Simulation summary

formula & symmetry & system & theory & remark & result & measured \\
\hline
ordered In$_{0.6}$Ga$_{0.4}$Sb & R3m & -1.5% biaxial strain in the (0001) plane & PBEsol & - & strain energy E$_{s}$ 4.462 meV/atom; mean in-plane normal stress in the tension-positive convention -1.488 GPa & - \\
cubic BZO & - & -1.6% uniaxial strain along [110] & rigid-ion Morse (force field) & - & strain energy E$_{s}$ 2.867 meV/atom; σ (uniaxial, tension positive) -3.892 GPa & - \\
In$_{2}$Ga$_{2}$AlAs$_{5}$ & R3m & - & PET-MAD-S 1.6 (machine-learned potential) & - & lowest optical-branch frequency at the BZ center (negative for an imaginary mode) 36.65 1/cm & - \\
InGaAlN$_{3}$ & Cm & - & r²SCAN & - & lowest optical-branch frequency at the BZ center (negative for an imaginary mode) 139.8 1/cm & - \\
K$_{3}$BrI$_{2}$ & P4/mmm & - & LDA & without LO-TO splitting & highest Γ-point phonon frequency 148 1/cm & - \\
Ni6BGa2 & P-62m & on the lattice of Ni6BSi2 & r²SCAN & - & theoretical bandgap energy 0.0 eV & - \\
Li$_{3}$VO$_{4}$ (lithium orthovanadate) & Pmn2$_{1}$ & +1.5% biaxial strain in the (001) plane & PET-OMat-S+D3(BJ) (machine-learned potential) & - & average volume per atom 11 Å3/atom & unstrained Li3VO4 (Pmn21): volume 10.65 Å³/atom (diffraction) \\
As$_{2}$AlB$_{3}$N$_{6}$ & P3m1 & - & MACE-MPA-0 (machine-learned potential) & doubtful: it includes the strain energy of another functional's geometry & formation enthalpy -0.2 eV atom⁻¹ & - \\